Formula	Symmetry	System	observed	Method	Remark	Result
NdGaO3	Pnma	+2% biaxial strain in the (001) plane	NdGaO3 (Pnma): ordered moment 1.1 μB (for Nd, roughly, below about 1 K, by neutron diffraction, on a powder)	GGA-PBEsol	-	maximum local spin moment 2.831 Bohr magnetons; strain-induced change in total energy 6.672 meV per atom; average in-plane stress (σxx + σyy)/2 (tensile > 0) 4.822 GPa
UTlF6	#148	-	-	revM06	-	maximum local spin moment 1.069 Bohr magnetons
Pd5Mn	#38	ε_[100] = +0.75%, uniaxial	-	GGA-PBEsol	doubtful: the result may have an error that comes from the set-up or the analysis	maximum local spin moment 3.916 Bohr magnetons
Rb2MnF6 (dirubidium hexafluoromanganate)	#186	ferromagnetic (0001) sheets with alternating magnetization	-	LDA+U	-	maximum local spin moment 2.877 Bohr magnetons